Simulation summary

Co2Al5 in P63/mmc by vdW-DF2 => net magnetic moment 0.00 μB per atom
tetragonal Zr<sub>2</sub>Ga in I4/mcm by MS2 => net magnetic moment 0.00 μB per atom
perovskite KCoF<sub>3</sub> in Pm-3m by BEEF-vdW (remark: in its own antiferromagnetic order) => net magnetic moment 0.00 μB per atom
orthorhombic LiCuVO<sub>4</sub> by revPBE (remark: it relaxed far from the starting structure; in its own antiferromagnetic order) => net magnetic moment 0.00 μB per atom [lab value: saturation moment per atom 0.1643 μB (single crystal, in a saturating field, along c, 1.3 K, pulsed-field magnetisation)]
tetragonal Th<sub>3</sub>Si<sub>2</sub> in P4/mbm by BEEF-vdW => net magnetic moment 0.00 μB per atom
CeRu2Si2 in I4/mmm by PBE+D3 (remark: in its own antiferromagnetic order) => net magnetic moment 0.00 μB per atom
tetragonal YNi<sub>2</sub>B<sub>2</sub>C in I4/mmm by revPBE+D3 => net magnetic moment 0.00 μB per atom
CoNb2O6 in Pbcn by revPBE => net magnetic moment 0.33 μB per atom
CdI2-type TiCl<sub>2</sub> in P-3m1 by DFT-LDA => net magnetic moment 0.00 μB per atom
D022 TaPd<sub>3</sub> in I4/mmm by r²SCAN+D3 => net magnetic moment 0.00 μB per atom
kagome FeGe by RPBE (remark: in its own antiferromagnetic order) => net magnetic moment 0.00 μB per atom [lab value: FeGe (B20, P213): saturation moment per atom 0.5 μB (bulk, field-saturated helimagnet)]
FeAl in Pm-3m by LAK (remark: in its own antiferromagnetic order) => net magnetic moment 0.00 μB per atom
orthorhombic BaMnF<sub>4</sub> in Cmc2<sub>1</sub> by optB86b-vdW (remark: in its own antiferromagnetic order) => net magnetic moment 0.00 μB per atom
trigonal FeBr<sub>2</sub> in P-3m1 by r²SCAN0 => net magnetic moment 1.33 μB per atom [lab value: saturation moment per atom 1.416 μB (in a saturating field, 4.2 K, magnetization above the metamagnetic transition at 3.15 T)]
Ni3V2O8 in Cmce by B3LYP => net magnetic moment 0.15 μB per atom
α-USi<sub>2</sub> by vdW-DF-cx (remark: in its own antiferromagnetic order) => net magnetic moment 0.00 μB per atom